Calculations on Ba₂TiO₄ [P2₁/c] with G0W0@r2SCAN (with r2SCAN's spin-orbit coupling added) yield a computed E_g^dir (G0W0+SOC) of 6.52 eV and a lowest direct bandgap relative to the fundamental bandgap (one-shot GW with spin-orbit interaction) of 0.11 eV.
Calculations on MgPtF₆ [Fm3̄m] with r2SCAN yield a shear modulus of 36 GPa and an E of 94 GPa.
With r2SCAN, we obtain for Hf5TiC5 [C2/m] a total magnetic moment per atom of 0.00 μB/atom.
Calculations on In2AlAsSe3 [Cm] with r2SCAN+rVV10 yield a κ_L along the highest-κ direction at 300 K (r2SCAN, BTE) of 7.01 W/(m K).
With r2SCAN, we obtain for Fe₆Zn₂C(112) [P4/mmm] a workfunction of 4.82 eV.
Calculations on CoCrO₄ [Cmcm] with HSE06 yield a computed minimum direct band gap of 2.31 eV.
With HSE06, we obtain for Sr₂Cu₂ZrSe₅ [C2/m] a computed band-gap energy of 0.60 eV.
Calculations on BaPbAl₄O₈ [Imm2] with HSE06 (remark: without LO-TO splitting) yield a highest optical phonon frequency at Γ of 902 1/cm.
Calculations on LaF₃ [P6₃/mmc] with HSE06+D3 yield a total magnetic moment per atom of 0.00 μB/atom.
Calculations on the (10-1) surface of NdSb3Te6 [P21/m] with r2SCAN+rVV10 yield a surface energy of 0.24 J/m2.
Calculations on LaNbGe₃ [P6₃/mmc] with r2SCAN+rVV10 yield a mean interband contribution to Im ε between 800 and 2500 nm of 20.8, a volume-normalized absorption cross-section of a small spherical particle in water, averaged over λ = 700–1350 nm of 4.3 μm² per μm³ and a volume-normalized absorption cross-section of a small spherical particle in water, averaged over λ = 400–700 nm of 9.0 μm² per μm³.
Calculations on FeCo₅Ga₄ [P4/mmm] with r2SCAN yield a maximum on-site magnetic moment of 3.09 μ_B, a saturation magnetization of 0.51 T, a magnitude of the spin polarisation of the Fermi-level density of states of 5 % and an energy advantage of parallel spin alignment over the best alternative arrangement of 118 meV per magnetic atom.
Calculations on ScSb3S6 [R-3] with HSE06 yield a computed band-gap energy of 2.32 eV.
With r2SCAN with the coupling to phonons, we obtain for r-TiAl₂ a r2SCAN electronic specific heat coefficient γ, including any spin-orbit correction of 2.59 mJ/(mol K²).
With a thermal average over PBEsol's bands (fitted to HSE06's, with spin-orbit coupling), we obtain for ruarsite (RuAsS) [P2₁/c] a m*_h,cond (HSE06 bands) of 0.864 m_0.
Calculations on SrCu₂GeS₄ [P3₂21] with an optimally tuned hybrid (PBE-based, with a spin-orbit correction) yield an excess of the minimum direct energy gap over E_g as predicted by the optimally tuned hybrid of 0.06 eV.
With HSE06, we obtain for Ba₃V₄O₁₃ [C2/c] a total magnetic moment per atom of 0.00 μB/atom.
With r2SCAN with independent particles and HSE06's gap, we obtain for SrTiO3 [Amm2] an Abbe number of 19.7, a polarization-dependent absorption edge shift of 0.06 eV, a high-frequency dielectric constant ε_∞ in the independent-particle approximation of 4.89, a photovoltaic efficiency limit for an absorber thickness of 500 nm of 0.1 % and an optical absorption coefficient α at 589 nm of 0.00 per μm. In experiments on SrTiO3 (cubic perovskite, Pm-3m), the electronic permittivity is 5.1 (single crystal, ellipsometry).
With r2SCAN, we obtain for U₂Ni₃Si₆ [Cmmm] a mean interband contribution to Im ε between 800 and 2500 nm of 37.0, a volume-normalized absorption cross-section of a small spherical particle in water, averaged over λ = 700–1350 nm of 4.3 μm² per μm³ and a volume-normalized absorption cross-section of a small spherical particle in water, averaged over λ = 400–700 nm of 13.0 μm² per μm³.
Calculations on Ag5Au5Zn2 [C2/m] with r2SCAN yield a cell volume per atom of 16.9 A^3/atom.
Calculations on PbGeO3 [R-3] with AMSET without the carriers' screening of phonons (r2SCAN's bands fitted to HSE06's, with spin-orbit coupling) yield a relative contribution of polar optical phonons to electron scattering in the pure crystal at 900 K of 90 %, a ratio of the maximum n-type power factor along the best axis to the worst-axis power factor at the same carrier concentration (AMSET, 900 K) of 2.8, an AMSET-calculated best-axis power factor (PF) at 900 K, maximized over electron concentration of 7.8 μW/(cm K²), an AMSET n-type conductivity at 900 K for n = 10¹⁹ cm⁻³ of 4 S/cm and an AMSET-calculated mobility at 900 K for an electron concentration of 10¹⁹ cm⁻³ of 2 cm²/Vs.
With r2SCAN, we obtain for NbMo₄(022̄1) [R3̄m] a surface energy of 3.19 J/m2.
Calculations on Sc6WO12 [R-3] with r2SCAN yield a κ_lat along the a axis at 300 K from the phonon Boltzmann equation in r2SCAN of 5.33 W/(m K), a κ_L along b at 300 K (r2SCAN, phonon BTE) of 5.33 W/(m K), a r2SCAN BTE lattice thermal conductivity along c at 300 K of 7.10 W/(m K), a phonon mean-free-path at a normalised accumulated thermal conductivity of 0.5 at 300 K (Peierls–Boltzmann equation, r²SCAN) of 53.1 nm, a Tr(κ_L)/3 of the isotopically pure material at 300 K (BTE, r2SCAN functional) of 5.92 W/(m K) and a relative weight of four-phonon processes in the scattering of heat-conducting phonons at 300 K (r2SCAN Boltzmann transport) of 8.0 %.
With HSE06, we obtain for Nd₅O₄(TeO₃)₂Cl₃ [C2/m] (remark: 4f levels left out) a computed minimum direct band gap of 4.87 eV.
Calculations on BaIn₄Te₇ [Pmn2₁] with G0W0@r2SCAN, with spin-orbit coupling where it matters, at 300 K yield a m*_DOS (electrons, G0W0) of 0.66 m_0.
With r2SCAN, we obtain for weberite-type La₃TaO₇(101) an ionization energy of 5.89 eV.
Calculations on LiRh₂Sb [Fm3̄m] with r2SCAN+rVV10 yield a cell volume per atom of 14.3 A^3/atom.
Calculations on AcIn₅ [P4/mmm] with Meep, on r2SCAN yield an ER of the wire-grid polarizer (WGP) at 248 nm of 15.2 dB and a TM transmittance of the wire-grid polarizer at 248 nm of 46 %.
Calculations on In₂Te₂S [Cc] (temperature: 300) with derived from AMSET without the carriers' screening of phonons (r2SCAN's bands fitted to HSE06's, with spin-orbit coupling), and from the phonons' Boltzmann equation (r2SCAN+rVV10) yield a dimensionless figure of merit at 600 K, optimised over electron concentration, with the phonon thermal conductivity scaled from 300 K of 0.203.
With r2SCAN+rVV10, we obtain for In₃Sn₁₀Bi₃(202̄1) [P6̄2m] (remark: perhaps lowered by a distortion) a surface energy of 0.38 J/m2.
With r2SCAN, we obtain for CaAgSn [P-6m2] a total magnetic moment per atom of 0.00 μB/atom.
With r2SCAN+rVV10 with independent particles and HSE06's gap, where absorption reaches 1 per μm, we obtain for ZnAlAsS [R3m] (gap: HSE06, wavelength: 589, thickness: 500) (remark: 0.60 eV above the gap) an E(α = 1 μm⁻¹) of 2.89 eV.